Calculated properties

Calculations on hexagonal Tb₂CTe in P6₃/mmc, No. 194 with HSE (remark: 4f levels left out) yield a theoretical band gap of 0.0 eV.

With HSE06+D3, we obtain for tetragonal ErOI in P4/nmm, No. 129 (remark: 4f levels left out) a theoretical band gap of 4.3 eV.

With GW (G0W0@r2SCAN), we obtain for chalcopyrite ZnSiAs₂ in I4̄2d, No. 122 (start: r²SCAN) a theoretical band gap of 1.9 eV. When it is measured, the band gap is 1.74 eV (experimental pseudodirect gap quoted from Landolt-Börnstein).

With r2SCAN+rVV10, we obtain for monoclinic AcSeBr in P2₁/c, No. 14 a theoretical band gap of 3.4 eV.

Calculations on Bi4As3S in Pm with GGA-PBEsol yield a theoretical band gap of 0.0 eV.

Calculations on hexagonal CsGa₃(SeO₃)₂F₆ in P6₃mc, No. 186 with DD-r2SCANH with spin-orbit coupling yield a theoretical band gap of 9.1 eV.

With HSE06+D3, we obtain for 4H-SnS₂ a theoretical band gap of 2.0 eV. Measurements on it find a band gap of 2.22 eV (4-layer polytype, optical absorption).

Calculations on ZnAl2S4 in Fd-3m with HSE yield a theoretical band gap of 3.4 eV. When it is measured, the band gap is 3.42 eV (spinel).

Calculations on LaZn3As3 in Pnma with r2SCAN+rVV10 yield a theoretical band gap of 0.3 eV.

Calculations on orthorhombic SrGa₂Se₂S₂ in Fddd, No. 70 with HSE yield a theoretical band gap of 3.3 eV.

Calculations on CuVF6 in P-1 with HSE yield a theoretical band gap of 3.4 eV.

Calculations on monoclinic C₂F₄ in P2₁/c, No. 14 with HSE yield a theoretical band gap of 6.4 eV.

With HSE, we obtain for tetragonal Sr₈Bi₅I in I4̄, No. 82 a theoretical band gap of 1.1 eV.

With HSE06+D3, we obtain for rhombohedral Y₂GeI₂ in R3̄m, No. 166 a theoretical band gap of 0.5 eV.

Calculations on monoclinic LuTiTaO₆ in P2₁/c, No. 14 with r2SCANh yield a theoretical band gap of 4.9 eV.

With DD-RSH-CAM, we obtain for orthorhombic MgAl₂SiN₄ in Pmn2₁, No. 31 a theoretical band gap of 6.6 eV.

With HSE, we obtain for Cu2HgGeTe4 in I-4 a theoretical band gap of 0.4 eV.

With HSE, we obtain for double perovskite Ba₂MgWO₆ a theoretical band gap of 4.3 eV.

With r²SCAN, we obtain for orthorhombic ordered Sr₀.₇₅Ca₀.₂₅S in Cmmm, No. 65 a theoretical band gap of 2.9 eV.

With an optimally tuned hybrid with spin-orbit coupling, we obtain for delafossite CuScO₂ in R3̄m, No. 166 a theoretical band gap of 4.1 eV. When CuScO2 (R-3m) is measured, the optical gap is 3.88 eV (3-layer polytype, powder, UV-vis absorption spectra).

With rev-vdW-DF2, we obtain for Bi10Se3 in R-3m a theoretical band gap of 0.0 eV.

Calculations on Cd2Ta2O7 in Fd-3m with an optimally tuned hybrid with spin-orbit coupling yield a theoretical band gap of 4.0 eV. When it is measured, the band gap is 3.35 eV.

Calculations on trigonal K₃V₅O₁₄ in P31m, No. 157 with r2SCANh yield a theoretical band gap of 3.3 eV.

Calculations on orthorhombic Pd₃S in Cmcm, No. 63 with r2SCAN+rVV10 yield a theoretical band gap of 0.0 eV.